rev-vdW-DF2 run on monoclinic Se3Te2 [No. 9] finished: mean electron effective mass = 0.36 m_e
PBEsol run on tetragonal Co2FeGe [No. 123], under biaxial strain of -0.8% in the (001) plane finished: net magnetic moment = 1.3 μB/atom; vs measured: unstrained Co2FeGe (Fm-3m): saturation moment per atom = 1.42 μB (polycrystal, saturation magnetisation at 5 K)